Calculated properties

We ran HSE06 hybrid DFT on Ba2MnSi2O7I in P4bm and found that its total magnetic moment per atom is 0.00 Bohr magnetons per atom. When InRhTiO₅ in P1̄, No. 2 is calculated with r2SCAN meta-GGA, the density ρ is 6.31 g/cm^3, the energy relative to competing phases is 25 meV per atom and the atomisation energy per atom is 5.42 eV/atom. When Nb₃Rh₂As₂ in I4/mmm, No. 139 is calculated with r²SCAN+rVV10, the density ρ is 9.26 g/cm^3, the energy relative to competing phases is 291 meV per atom, the atomisation energy per atom is 5.86 eV/atom and the total density of states (TDOS) at EF is 0.40 per eV per atom. When TaMoC in C2/m is calculated with r2SCAN meta-GGA, the density ρ is 12.16 g/cm^3, the energy relative to competing phases is 54 meV per atom, the atomisation energy per atom is 7.48 eV/atom and the total density of states (TDOS) at EF is 0.37 per eV per atom. We ran r2SCAN meta-GGA on Co₂TiS₄ in P3̄m1, No. 164 and found that its G-modulus is 15 GPa and its Young's modulus (Y) is 39 GPa. When Th₅CdAs₂Se₂ in R3̄m, No. 166 is calculated with r²SCAN+rVV10, the E_form is -1.30 eV/atom. When thallium nickelate in Pnma, No. 62 is calculated with r2SCAN meta-GGA, the total magnetic moment per atom is 0.20 Bohr magnetons per atom. When Mn₂Co₅Sn in P4/mmm, No. 123 is calculated with r2SCAN meta-GGA, the E_form is -0.11 eV/atom. We ran HSE06 hybrid DFT on gallium tantalate in I4₁/a, No. 88 and found that its calculated min. direct gap is 5.29 eV. We ran PET-OMat, harmonic, on a structure that the potential relaxed and DFT didn't on Ho₂CrO₂S₄ in P2₁/m, No. 11 and found that its lowest zone-center optical phonon frequency (MLIP, imaginary shown as negative) is -1 cm^-1, its highest zone-centre mode wavenumber from an ML force field neglecting LO/TO splitting is 546 cm^-1, its lowest vibrational wavenumber among modes that double the unit cell (machine-learned force field, negative when imaginary) is -1 cm^-1 and its maximum phonon frequency (machine-learning potential) is 557 cm^-1. When Cr₃BO₆ in Pnma, No. 62 is calculated with r2SCAN meta-GGA, the cell volume per atom is 9.2 A^3/atom. Experiment gives it a volume of 9.14 Å³/atom (diffraction). We ran r2SCAN meta-GGA on Sr₇Ti₂Ta₄O₂₁ in R32, No. 155 (no spin) and found that its cell volume per atom is 12.9 A^3/atom.